## PbAt2, sheet, two layers, parallel, At over a deeper At
rev-vdW-DF2 results
ionization potential (IP): 6.04 eV

## fct CoPt
mBEEF results
atomic volume: 13.0 Å³ per atom
lab value: volume = 13.34 Å³/atom (diffraction)

## ordered Ta0.5Nb0.5As0.5P0.5 in Cm, 1 + 1 superlattice
PET-MAD-S 1.6 (machine-learned potential) results
ΔEf: -0.89 eV/atom

## Sc3SiS2 in Immm
LDA results
electronic DOS in a window of about ±0.4 eV centered on the Fermi energy: 0.344 states/eV per atom

## HfO2 in Pmn2_1
HSE06 results
atomic volume: 11.1 Å³ per atom
lab value: HfO2 (P21/c): volume = 11.53 Å³/atom (diffraction)

## ordered Na0.5Li0.5CaCl3 in R3, 1 + 1 superlattice
HSE06 results
hole effective mass mh* harmonically averaged over directions: 1.388 m₀

## ordered PbSe0.5S0.5 in P4/mmm, 1 + 1 superlattice
PBEsol results
bulk modulus: 57 GPa

## BaMg2Pt in Cmcm
PBEsol+SOC results
electronic DOS in a window of about ±0.4 eV centered on the Fermi energy: 0.552 states/eV per atom

## CrRu2Zn2 in I4/mmm
r²SCAN results
electronic DOS in a window of about ±0.4 eV centered on the Fermi energy: 0.710 states/eV per atom

## ordered Y2CSe0.5S0.5 in R3m, 2 + 2 superlattice
PET-OMat-S+D3(BJ) (machine-learned potential) results
ΔEf: -1.29 eV/atom

## ordered BaLaCuSe1.5S1.5 in P-1, 2 + 2 superlattice
r²SCAN results
CBM effective mass: 0.59 m₀

## Fe2SiSe in Cmcm
PBEsol results
total magnetic moment per atom: 0.49 μ_B/atom